DFT results

1. B₂NP [#115], biaxial ε_∥ = +1.6%, (001) plane: DFT-PBEsol average volume per atom 8.8 Å3/atom
2. beta-BeO: PBEsol+D3(BJ) average volume per atom 7.0 Å3/atom [experiment: volume = 6.97 Å³/atom (diffraction)]
3. Pt₅Cu₄ [#139]: DFT-PBEsol (remark: doubtful: two programs disagree under PBEsol) average volume per atom 13.6 Å3/atom
4. Ta₂WMo [#225]: DFT (r2SCAN) average volume per atom 16.7 Å3/atom
5. ScNi4Cu [F-43m], at 6 GPa: hybrid DFT (HSE06) average volume per atom 11.9 Å3/atom
6. Ga₂Al₂P₃Sb [#5], at 3 gigapascals: DFT-PBEsol average volume per atom 21.4 Å3/atom
7. Zr3S2Se4 [R3]: r2SCAN+D3(BJ) average volume per atom 24.7 Å3/atom
8. Ti₂Rh₄Ni₂B [#139]: DFT-PBEsol average volume per atom 12.4 Å3/atom
9. Mo2SSe2Te [R3m], +1.2% biaxial strain in the (0001) plane: MACE-MPA-0+D3(BJ) (machine-learned potential) average volume per atom 20.5 Å3/atom
10. CN₂OS₂ [#19], at 2 gigapascals: PBEsol+D3 (remark: doubtful: it relaxed to a cell whose proportions differ from the given one's by over 8%) average volume per atom 14.0 Å3/atom
11. HfSnSe2Te2 [P-3m1], -1.2% uniaxial strain along [0001]: rev-vdW-DF2 average volume per atom 28.7 Å3/atom
12. KHg₂AlS₄ [#23], at 1 gigapascals: DFT-PBEsol average volume per atom 24.2 Å3/atom
13. LaTiNi₂Zn [#119]: DFT-PBEsol average volume per atom 16.8 Å3/atom
14. CuGe₂As₃ [#8]: PET-OMat-S (machine-learned potential) average volume per atom 22.9 Å3/atom
15. HgZn3Se2Te2 [R3m], +2% uniaxial strain along [1-100]: DFT-PBEsol average volume per atom 26.8 Å3/atom
16. Cs₂HfCl₄Br₂ [#12], biaxial ε_∥ = +2%, (100) plane: optB88-vdW average volume per atom 32.9 Å3/atom
17. wurtzite AlN [P63mc], -1.6% biaxial strain in the (11-20) plane: vdW-DF2 average volume per atom 10.8 Å3/atom [experiment: unstrained AlN (P63mc): volume = 10.43 Å³/atom (diffraction)]
18. Y₂AgSi [#38]: hybrid DFT (HSE06) average volume per atom 23.9 Å3/atom
19. rutile-type CaCl₂: DFT (r2SCAN) average volume per atom 28.6 Å3/atom [experiment: CaCl2 (Pnnm): volume = 28.09 Å³/atom (diffraction)]
20. HfZrTiS₆ [#156], +1.5% uniaxial strain parallel to [112̄0]: PET-OMat-S+D3(BJ) (machine-learned potential) average volume per atom 20.7 Å3/atom
21. Tl₂CaF₄ [#139]: DFT (r2SCAN) average volume per atom 19.3 Å3/atom
22. MgZnSe2 [P-4m2]: DFT-PBEsol average volume per atom 24.2 Å3/atom
23. Ba₃BeN₂Se [#123]: MACE-MPA-0 (machine-learned potential) average volume per atom 26.1 Å3/atom
24. SbRh₃ [#221]: vdW-DF3-opt2 average volume per atom 15.2 Å3/atom